Simulation summary

- trigonal Hg2Pb3SnS6 [P3m1, no. 156]: DFT-HSE06 theoretical band gap 0.42 eV
- Cd6S2Se3Te [Cm], +0.8% biaxial strain in the (001) plane: DFT (LDA) ΔE vs. the undeformed cell 0.672 meV per atom, direction-averaged in-plane stress σip (positive for tension) 0.495 GPa
- Sr2MnNbO6 [Fm-3m], started as Fm-3m: MACE-MPA-0 (machine-learned potential) average volume per atom 13.1 Å3/atom
- Fe7Ni [Cmmm]: WC theoretical band gap 0.00 eV
- tetragonal Nb5W [P4/mmm, no. 123]: MS2 DOS within ~0.2 eV of EF 1.223 states/eV per atom
- orthorhombic Ge2N2O [Imm2, no. 44], under biaxial strain of +2% in the (100) plane: HSE06@PBE theoretical band gap 3.90 eV
- monoclinic SrCa4MgO6 [C2/m, no. 12]: MS-PBEl (remark: doubtful: it includes the strain energy of another functional's geometry) formation energy -2.74 eV per atom
- orthorhombic Y5AsSe4 [Immm, no. 71], same cell size and shape as Sc5AsSe4: DFT-HSE06 theoretical band gap 0.00 eV
- Ta4N5 [I4/m], -3% biaxial strain in the (100) plane, other dimensions held: DFT-r2SCAN DOS within ~0.2 eV of EF 0.157 states/eV per atom, ΔE vs. the undeformed cell 57.88 meV per atom, direction-averaged in-plane stress σip (positive for tension) -29.36 GPa
- trigonal La3LuSc2O9 [P3m1, no. 156], under biaxial strain of -3% in the (0001) plane: B3PW91 theoretical band gap 4.93 eV
- monoclinic C2H6N4Se2 [P21/c, no. 14], under biaxial strain of +1% in the (001) plane: DFT-r2SCAN theoretical min. direct gap 1.483 eV
- Hf10In6N [P-31m]: PET-OMat-S (machine-learned potential) formation energy -0.31 eV per atom
- tetragonal Pb2CaNAs [P4/mmm, no. 123]: MS2 average volume per atom 22.8 Å3/atom
- Na5Co2S4Br [I4mm]: optPBE-vdW theoretical band gap 0.56 eV
- tetragonal Na4SeO5 [I4, no. 79], same cell size and shape as Na4TeO5: EV93 electron effective mass 0.56 m0
- tetragonal TiNi2In [P4/mmm, no. 123]: BEEF-vdW (remark: without LO-TO splitting) maximum zone-center phonon frequency (no LO-TO splitting) 270 cm-1
- tetragonal Ba3Sc2Cu2O5S2 [I4/mmm, no. 139], under biaxial strain of +0.5% in the (110) plane: DFT-PBEsol average volume per atom 16.3 Å3/atom
- rhombohedral Ag3AsSe3 [R3c, no. 161], under biaxial strain of -0.75% in the (0001) plane: DFT-r2SCAN hole effective mass mh* harmonically averaged over directions 0.460 m0
- orthorhombic Cr3Au5 [Cmmm, no. 65]: DFT-PBEsol (remark: not the ground state) formation energy 0.24 eV per atom
- monoclinic CaWS4 [P2/c, no. 13]: DFT-HSE06 average volume per atom 22.2 Å3/atom
- monoclinic AuSn2Sb3 [Cc, no. 9]: DFT-PBEsol average volume per atom 33.3 Å3/atom
- monoclinic Na4MgSi2Se6 [C2, no. 5]: DFT-PBEsol theoretical band gap 2.76 eV; vs expt.: band gap 2.85 eV (UV-vis-NIR diffuse reflectance)
- Li2TaNbO6 [R3]: DFT-PBEsol average volume per atom 10.5 Å3/atom
- orthorhombic Mg2Pb3Se3S2 [Imm2, no. 44], ε_[100] = +1.5%, uniaxial: DFT-PBEsol hole effective mass mh* harmonically averaged over directions 0.294 m0, ΔE vs. the undeformed cell 1.230 meV per atom, σ_uniaxial (tensile > 0) 1.106 GPa
- Mg2CdAs2O8 [P-1]: PET-OMat-S (machine-learned potential) bulk modulus B0 68 GPa
- monoclinic Te3Se4 [C2/m, no. 12], under an applied pressure of 1.5 GPa: r²SCAN+D3(BJ) average volume per atom 28.4 Å3/atom
- triclinic Zn5CdS2Se4 [P1, no. 1]: PET-MAD-S 1.6 (machine-learned potential) formation energy -0.89 eV per atom
- trigonal NbCr3Al2C2 [P3m1, no. 156]: PET-OMat-S (machine-learned potential) formation energy -0.24 eV per atom
- tetragonal BaIrGe [P4/nmm, no. 129]: DFT-HSE06 formation energy -0.71 eV per atom
- skippenite (Bi2Se2Te) [R-3m, no. 166]: HSE06+D3 a-axis length 4.222 Å, c lattice constant 30.06 Å, ρ 7.555 g/cm^3, mean nearest-neighbour distance 2.928 Å, minimum first-shell distance around Bi 2.854 Å, first-shell Bi bond distance (max.) 3.225 Å; vs expt.: a = 4.183, c = 29.137 Å (tetradymite-type), density 7.94 g/cm³ (tetradymite structure, from X-ray cell)
- tetragonal Rb2SBr4 [I4/mmm, no. 139]: DFT-HSE06 average volume per atom 39.1 Å3/atom
- orthorhombic YHfPt6 [Amm2, no. 38]: BEEF-vdW DOS within ~0.4 eV of EF 0.484 states/eV per atom